Simulation summary

[r²SCAN] alpha-GaTe: cell volume per atom = 32.2 Å³ per atom; vs measured: volume 29.94 Å³/atom (diffraction)
[GGA-PBEsol] thio-LISICON Li4GeS4: cell volume per atom = 18.3 Å³ per atom; vs measured: volume 18.59 Å³/atom (diffraction)